DFT results

* B20 RuGe [P213], -1% uniaxial strain along [111]: HSE12s calculated smallest valence-to-conduction band gap at the same k-point 0.719 eV, energy relative to the unstrained structure 1.631 meV per atom, longitudinal stress in uniaxial tension (+) or compression (−) -3.662 GPa; vs observed: unstrained RuGe (B20 cubic, P213): band gap 0.15 eV (ceramic, electrical resistivity)